{"compound": "Cs2SnCl2At2", "space_group": "I4/mmm, #139", "method": "r2SCAN", "hole effective mass (harmonic mean over directions) [m_0]": 0.332, "isotropic shear modulus μ (Hill approximation) [GPa]": 6.02, "VRH Young's modulus [GPa]": 15.89, "C11 [GPa]": 35.26, "C12 [GPa]": 10.35}
{"compound": "Pb2BiI", "space_group": "R-3m", "method": "HSE06", "formation energy [eV per atom]": -0.27}
{"compound": "BaPbZr2O6", "space_group": "Amm2, #38", "method": "WC", "average electron effective mass [m_0]": 0.61}
{"compound": "CdI2-type SiS2", "system": "shear strain of +6.75% between the [0001] and [1-100] directions", "method": "HSE06+D3", "computed lowest direct band-gap energy E_dir [eV]": 2.815, "energy difference ΔE with respect to the unstrained lattice [meV atom⁻¹]": 1.229, "shear component of the stress tensor [GPa]": 0.268}
{"compound": "VPd3", "space_group": "P63/mmc", "method": "HSE06", "atomic volume [Å^3/atom]": 15.0, "experiment": "VPd3 (I4/mmm): volume = 14.34 Å³/atom (diffraction)"}
{"compound": "ferrocene (C10H10Fe)", "space_group": "P21/c, #14", "system": "at a pressure of 1 GPa", "method": "r2SCAN+D3(BJ)", "remark": "without LO-TO splitting", "highest Γ-point phonon frequency [cm⁻¹]": 3264, "experiment": "C10H10Fe (P21/c) at ambient pressure: highest zone-centre phonon = 3101 cm⁻¹ (single crystal, 295 K, ATR-FTIR)"}
{"compound": "BaSrYVO6", "space_group": "I-4, #82", "method": "r2SCAN", "formation energy [eV per atom]": -3.24}
{"compound": "AlGaN2", "space_group": "P3m1, #156", "method": "PET-OMat-S+D3(BJ) (machine-learned potential)", "atomic volume [Å^3/atom]": 11.0}
{"compound": "LaMnGe", "space_group": "Pmmn, #59", "system": "magnetic moments in a 90° spiral", "method": "AM05", "net magnetic moment μ [μ_B/atom]": 0.00}
{"compound": "ZrIn2Ga", "space_group": "I4/mmm, #139", "method": "r2SCAN", "formation energy [eV per atom]": -0.41}
{"compound": "BaIrAlO6", "space_group": "P-31c", "method": "N12", "formation energy [eV per atom]": -1.73}
{"compound": "ScMnIr4", "space_group": "F-43m, #216", "system": "in the ScMnNi4 lattice", "method": "r2SCAN", "net magnetic moment μ [μ_B/atom]": 0.76}
{"compound": "TiMo2Ni", "space_group": "R-3m, #166", "method": "r2SCAN", "atomic volume [Å^3/atom]": 14.8}
{"compound": "Hf2V2SiGe", "space_group": "Fmm2, #42", "method": "MS1", "computed band gap [eV]": 0.00}
{"compound": "Fe6GaMg", "space_group": "P4/mmm, #123", "method": "SevenNet-0 (machine-learned potential)", "remark": "without LO-TO splitting", "highest Γ-point phonon frequency [cm⁻¹]": 275}
{"compound": "BaSc2FeO6", "space_group": "R-3, #148", "method": "CHGNet 0.3.0 (machine-learned potential)", "isotropic shear modulus μ (Hill approximation) [GPa]": 37.77, "VRH Young's modulus [GPa]": 99.18, "C11 [GPa]": 194.0, "C12 [GPa]": 78.89, "C13 [GPa]": 35.93, "C33 [GPa]": 133.0}